DFT results

rhombohedral AlInSc2N4 in R3m by r2SCAN meta-GGA => mean atomic volume 10.9 Å^3/atom
rhombohedral NbLiSe3 in R3c by HSE06 hybrid DFT => mean atomic volume 22.2 Å^3/atom
cubic ThCdF6 in Fm-3m by HSE06 hybrid DFT (remark: without LO-TO splitting) => ω_max(Γ) 587 cm-1
Pb3Ge2S3Se2 in R3m by r2SCAN meta-GGA => electron band mass 0.23 mₑ
InTe in Fm-3m, +1.5% shear strain between [001] and [110] by DFT (PBEsol) => calculated bandgap 0.00 eV [expt.: unstrained InTe (tetragonal TlSe-type, I4/mcm): band gap 0.4 eV (77 K, scanning tunnelling spectroscopy)]
rhombohedral PbSrS2 in R-3m by DFT-LDA (remark: doubtful: it includes the strain energy of another functional's geometry) => E_form -1.43 eV per atom
tetragonal WZn2MgAs4 in I-42m by rev-vdW-DF2 => calculated bandgap 0.00 eV
tetragonal CaRbCsF4 in I4mm by rSCAN => E_form -3.48 eV per atom
monoclinic AlLaSeS in Pm, -1.6% biaxial strain in the (001) plane by PET-OMAD-S (machine-learned potential) => total energy per atom referenced to zero strain 4.095 meV per atom, mean in-plane normal stress in the tension-positive convention -1.795 GPa
trigonal Ga4Te3Se in P3m1 by DFT-LDA (remark: without LO-TO splitting) => ω_max(Γ) 297 cm-1
MgZn3Se2Te2 in Amm2 by DD-r²SCANH => calculated direct band gap 2.443 eV
cubic Mo3Nb in Fm-3m by DFT (PBEsol) => lowest Γ-point phonon frequency excluding acoustic modes (imaginary reported as negative) 217.2 cm-1, electron-phonon coupling constant λ 0.335, electronic MFP λe (T = 300 K) 13.82 nm